Computed values

tetragonal thorium oxyselenide (ThOSe) [P4/nmm, tetragonal], at the r²SCAN equilibrium geometry by G0W0@r2SCAN → calculated minimum vertical gap between the valence and conduction bands 1.97 eV; vs measured: band gap = 1.65 eV (single crystal, single-crystal optical absorption)